Q: What does rev-vdW-DF2 give for monoclinic NbS8W3 [#8] (-1% strain applied along the [010] axis)?
A: The density of electronic states g(E) within roughly 0.4 eV on either side of the Fermi level is 0.322 states/eV per atom, the energy difference ΔE with respect to the unstrained lattice is 1.329 meV/atom and the applied uniaxial stress (σ > 0 for tension) is -2.179 GPa.

Q: What does AM05 give for trigonal ordered Ta0.5Nb0.5N [#156]?
A: The density of electronic states g(E) within roughly 0.4 eV on either side of the Fermi level is 0.193 states/eV per atom.

As measured, NiFe (alloy, Fm-3m) has an ordered moment of 2.6 μB (for Fe, neutron diffuse scattering).
Task: estimate the RPBE result for NiFe [Imma].
Answer: density of electronic states g(E) within roughly 0.4 eV on either side of the Fermi level 0.846 states/eV per atom, spin polarization near the Fermi level -52.11 % and largest local magnetic moment (spin contribution) 2.709 μB

Task: estimate the LDA result for tetragonal Fe2Ni9Pt [#123] (under uniaxial strain of +2% in the [100] direction, other dimensions fixed).
Answer: density of electronic states g(E) within roughly 0.4 eV on either side of the Fermi level 1.153 states/eV per atom, spin polarization near the Fermi level -51.99 % and largest local magnetic moment (spin contribution) 2.800 μB

Q: What does PBE give for cubic AsBaPt?
A: The density of electronic states g(E) within roughly 0.4 eV on either side of the Fermi level is 0.422 states/eV per atom.

Task: estimate the PBE result for monoclinic ordered W0.75Mo0.25Si2 [#10] (+1.6% strain applied along the [001] axis).
Answer: density of electronic states g(E) within roughly 0.4 eV on either side of the Fermi level 0.131 states/eV per atom

Task: estimate the PBEsol result for HfTiN2 [C2/m] (C2/m order).
Answer: density of electronic states g(E) within roughly 0.4 eV on either side of the Fermi level 0.380 states/eV per atom

Q: What does PBEsol give for monoclinic CoFe9PdPt [#6]?
A: The density of electronic states g(E) within roughly 0.4 eV on either side of the Fermi level is 0.844 states/eV per atom, the spin polarization near the Fermi level is -42.82 % and the largest local magnetic moment (spin contribution) is 2.742 μB.

Q: What does PBE give for Ni12CdAl3 [P4/mmm]?
A: The density of electronic states g(E) within roughly 0.4 eV on either side of the Fermi level is 0.974 states/eV per atom, the spin polarization near the Fermi level is -34.57 % and the largest local magnetic moment (spin contribution) is 0.327 μB.

Task: estimate the LDA result for trigonal CNb3P2 [#164].
Answer: density of electronic states g(E) within roughly 0.4 eV on either side of the Fermi level 0.672 states/eV per atom

Task: estimate the LDA (VWN) result for orthorhombic AgAu3Sn4 [#51] (lattice fixed to that of Au3CuSn4).
Answer: density of electronic states g(E) within roughly 0.4 eV on either side of the Fermi level 0.355 states/eV per atom

Task: estimate the RPBE result for trigonal CHfN5V5 [#156] (-3.6% biaxial strain parallel to (0001)).
Answer: density of electronic states g(E) within roughly 0.4 eV on either side of the Fermi level 0.544 states/eV per atom, energy difference ΔE with respect to the unstrained lattice 40.89 meV/atom and average in-plane stress (σ_xx + σ_yy)/2 (tensile > 0) -20.29 GPa

Q: What does LDA (VWN) give for CuIn4GaS8 [F-43m] (+2% biaxial strain in the (111) plane)?
A: The density of electronic states g(E) within roughly 0.4 eV on either side of the Fermi level is 0.098 states/eV per atom.

Q: What does r2SCAN give for Cr2MnSb3 [P-3m1] (-0.5% biaxial strain in the (0001) plane)?
A: The density of electronic states g(E) within roughly 0.4 eV on either side of the Fermi level is 0.437 states/eV per atom, the spin polarization near the Fermi level is 24.58 % and the largest local magnetic moment (spin contribution) is 3.467 μB.

Q: What does LDA give for trigonal AlB5In2N8 [#156] (+2% biaxial strain parallel to (0001))?
A: The density of electronic states g(E) within roughly 0.4 eV on either side of the Fermi level is 0.045 states/eV per atom.

Q: What does PBEsol give for monoclinic CHfMoN [#6] (+1.5% equibiaxial strain in (001), other strain components zero)?
A: The density of electronic states g(E) within roughly 0.4 eV on either side of the Fermi level is 0.356 states/eV per atom and the average in-plane stress (σ_xx + σ_yy)/2 (tensile > 0) is 9.058 GPa.

Task: estimate the r2SCAN result for ZrW5N6 [C2/m].
Answer: density of electronic states g(E) within roughly 0.4 eV on either side of the Fermi level 0.398 states/eV per atom

Q: What does r2SCAN give for rhombohedral CoRu [#166]?
A: The density of electronic states g(E) within roughly 0.4 eV on either side of the Fermi level is 1.068 states/eV per atom and the largest local magnetic moment (spin contribution) is 1.994 μB.

Task: estimate the PBE+D3(BJ) result for trigonal As3B2Sc [#164] (at p = 4.5 GPa).
Answer: density of electronic states g(E) within roughly 0.4 eV on either side of the Fermi level 0.502 states/eV per atom

Q: What does GFN1-xTB (tight binding) give for InB5As6 [Amm2] (remark: doubtful: it relaxed to a cell whose proportions differ from the given one's by over 8%)?
A: The density of electronic states g(E) within roughly 0.4 eV on either side of the Fermi level is 0.124 states/eV per atom.

Q: What does LDA+SOC give for cubic Si [#221] (remark: doubtful)?
A: The density of electronic states g(E) within roughly 0.4 eV on either side of the Fermi level is 0.440 states/eV per atom.

Task: estimate the r²SCAN+SOC result for monoclinic Hf2N6VZr3 [#5] (under uniaxial strain of +3% in the [010] direction, other dimensions fixed).
Answer: density of electronic states g(E) within roughly 0.4 eV on either side of the Fermi level 0.359 states/eV per atom

Q: What does GFN1-xTB (tight binding) give for trigonal C7GePb2Si6 [#156] (-3.6% biaxial strain parallel to (0001))?
A: The density of electronic states g(E) within roughly 0.4 eV on either side of the Fermi level is 0.206 states/eV per atom, the energy difference ΔE with respect to the unstrained lattice is 40.14 meV/atom and the average in-plane stress (σ_xx + σ_yy)/2 (tensile > 0) is -13.44 GPa.

Q: What does LAK give for tetragonal B2Fe5Si [#140]?
A: The density of electronic states g(E) within roughly 0.4 eV on either side of the Fermi level is 0.447 states/eV per atom, the spin polarization near the Fermi level is -41.16 % and the largest local magnetic moment (spin contribution) is 2.654 μB.

Q: What does r2SCAN give for hexagonal Ag2S6TeV3 [#189] (-2.4% strain applied along the [1-100] axis)?
A: The density of electronic states g(E) within roughly 0.4 eV on either side of the Fermi level is 0.417 states/eV per atom, the energy difference ΔE with respect to the unstrained lattice is 4.970 meV/atom and the applied uniaxial stress (σ > 0 for tension) is -3.727 GPa.

Q: What does r2SCAN give for Cu2Ga2HfSnO8 [Imm2] (on the lattice of Cu2In2HfSnO8)?
A: The density of electronic states g(E) within roughly 0.4 eV on either side of the Fermi level is 0.242 states/eV per atom, the spin polarization near the Fermi level is -66.37 % and the largest local magnetic moment (spin contribution) is 0.234 μB.

Task: estimate the PBE result for Co3Ni2Si10 [C2/m] (+3% uniaxial strain along [010]).
Answer: density of electronic states g(E) within roughly 0.4 eV on either side of the Fermi level 0.234 states/eV per atom, energy difference ΔE with respect to the unstrained lattice 7.180 meV/atom and applied uniaxial stress (σ > 0 for tension) 6.120 GPa

Measurements on unstrained B2Mn (P6/mmm) find an ordered moment of 2.6 μB (powder, for Mn, neutron diffraction).
Task: estimate the LDA result for hexagonal B2Mn [#191] (+2.25% biaxial strain parallel to (0001)).
Answer: density of electronic states g(E) within roughly 0.4 eV on either side of the Fermi level 0.301 states/eV per atom and largest local magnetic moment (spin contribution) 2.005 μB

Task: estimate the PBEsol result for trigonal CrN6NbZr4 [#164].
Answer: density of electronic states g(E) within roughly 0.4 eV on either side of the Fermi level 0.341 states/eV per atom, spin polarization near the Fermi level -6.29 % and largest local magnetic moment (spin contribution) 1.909 μB

Task: estimate the PBE result for orthorhombic O8Ti3V [#71] (-1% strain applied along the [010] axis) (remark: doubtful).
Answer: density of electronic states g(E) within roughly 0.4 eV on either side of the Fermi level 0.278 states/eV per atom and spin polarization near the Fermi level 90.14 %

Task: estimate the PBE result for CrMn3O8 [C2/m] (-1.6% uniaxial strain along [001]).
Answer: density of electronic states g(E) within roughly 0.4 eV on either side of the Fermi level 0.288 states/eV per atom, spin polarization near the Fermi level -44.97 %, largest local magnetic moment (spin contribution) 2.528 μB, energy difference ΔE with respect to the unstrained lattice 0.715 meV/atom and applied uniaxial stress (σ > 0 for tension) -1.635 GPa

Q: What does PW91 give for hexagonal CrN2Nb [#187] (NSP calculation)?
A: The density of electronic states g(E) within roughly 0.4 eV on either side of the Fermi level is 0.637 states/eV per atom.